crystal; space group; system; functional; remark; result; experiment
AgMnSe2; P-3m1, no. 164; neutral selenium vacancy (V_Se), vs. pure elements, 36 atoms/cell; PET-OMat-S (machine-learned potential); -; defect formation enthalpy ΔHf 1.1 eV; -
Sc6IrRh3Sn2; I4mm; -; r²SCAN; -; "mass per unit volume 7.430 g/cm^3; mean nearest-neighbor separation 2.838 angstrom; lattice constant a 4.476 angstrom; cell length c 22.49 angstrom; average bond length from Ir to its 13 closest atoms 2.949 angstrom; average bond length from Rh to its 13 closest atoms 2.948 angstrom"; -
RaMg2S3; Immm; Cl substituting for S (6-fold site), 1 in 27; r²SCAN; -; "theoretical largest energy gap near the Fermi level 2.746 eV; theoretical E_LUMO − E_HOMO 0.000 eV"; -
AlB3P2As2; P3m1; -; r2SCAN+D4; -; average DOS within approximately ±0.4 eV of the Fermi level 0.119 states/eV per atom; -
GaGeSe; R-3m, no. 166; -; PET-OMat-S+D3(BJ) (machine-learned potential); -; lowest ω_opt(Γ) (< 0 if imaginary) 43.39 cm^-1; -
Al6PSb5; Pmm2; -; GGA-PBEsol; -; reciprocal of the direction-averaged inverse hole effective mass 0.278 m_e; -
gamma-Sr2GeSe4; -; phosphorus replacing selenium (P_Se) (3-fold site), 1/16 substitution; HSE; -; "theoretical largest energy gap near the Fermi level 1.286 eV; theoretical E_LUMO − E_HOMO 1.286 eV; net μ_spin per cell 1 μ_B; largest atomic spin magnetic moment 0.425 μ_B"; undoped Sr2GeSe4 (Ama2): band gap = 2.0 eV (optical)
WMo2Se6; -; sheet; LAK; -; E_vac − E_VBM 5.4 eV; -
Mg5MnS6; C2/m; neutral Mg vacancy (site 2 of 3), 36-atom cell; r²SCAN; -; "net μ_spin per cell 13 μ_B; largest atomic spin magnetic moment 4.486 μ_B"; -
1T-TiS2; P-3m1; Zr substituting for Ti, 1 in 9; HSE; -; "theoretical largest energy gap near the Fermi level 0.754 eV; theoretical E_LUMO − E_HOMO 0.754 eV"; undoped TiS2 (P-3m1): band gap = 0.2 eV (approximate, degenerate semiconductor)
laurionite-type HPbOI; -; (010)-oriented surface, slab thickness = 10.4 Å; HSE; -; electron affinity 2.2 eV; -
ThZrTiO6; Cm, no. 8; -; GGA-PBEsol; -; "direction-averaged optical dielectric constant 5.002; orientationally averaged refractive index in the long-wavelength limit 2.237"; -
Ti2Co3Ge; P6_3/mmc, no. 194; -; HSE; doubtful: it includes the strain energy of another functional's geometry; formation energy per atom -0.1 eV atom⁻¹; -
vanadium aluminum carbide MAX phase; P6_3/mmc, no. 194; magnesium replacing vanadium (Mg_V), 1/16 substitution; GGA-PBEsol; -; average DOS within approximately ±0.4 eV of the Fermi level 0.522 states/eV per atom; -
Ca2Zn4AlGe3; P-4m2, no. 115; silver replacing zinc (Ag_Zn) (site 3 of 3), 1/16 substitution; r²SCAN; -; average DOS within approximately ±0.4 eV of the Fermi level 0.178 states/eV per atom; -
Zr7TaAu2C4As2; Cm, no. 8; short dopant–dopant distance; HISS; -; average DOS within approximately ±0.4 eV of the Fermi level 0.389 states/eV per atom; -
AgS2; Cc, no. 9; tellurium replacing sulfur (Te_S) (site 4 of 4), 1/24 substitution; HSE; -; "theoretical largest energy gap near the Fermi level 1.980 eV; theoretical E_LUMO − E_HOMO 1.980 eV"; -
Ti2Co2NiSi4; P-3m1, no. 164; (11-20)-oriented surface, slab thickness = 7.6 Å; HSE; -; theoretical band-gap energy 0.0 eV; -
Mn2Rh3Ge; P-3m1, no. 164; -; r²SCAN; -; volume per atom 14 Å³/atom; -
ZrPd4Al3; R-3m, no. 166; -; TM; -; average DOS within approximately ±0.4 eV of the Fermi level 0.550 states/eV per atom; -
SrMgAu2Ga2; P-3m1; (10-10) surface, 15.4 Å film; r2SCAN+SOC; -; average DOS within approximately ±0.2 eV of the Fermi level 0.442 states/eV per atom; -
Ti2ZrMoC4; R3m, no. 160; (11-20)-oriented surface, slab thickness = 7.8 Å; HSE; -; average DOS within approximately ±0.2 eV of the Fermi level 0.244 states/eV per atom; -
ZrRh6Ge4; P-6m2; -; DFT-LDA; -; formation energy per atom -0.7 eV atom⁻¹; -
Cd3SnS2Te2; Pmm2, no. 25; -; r²SCAN; -; average DOS within approximately ±0.4 eV of the Fermi level 0.136 states/eV per atom; -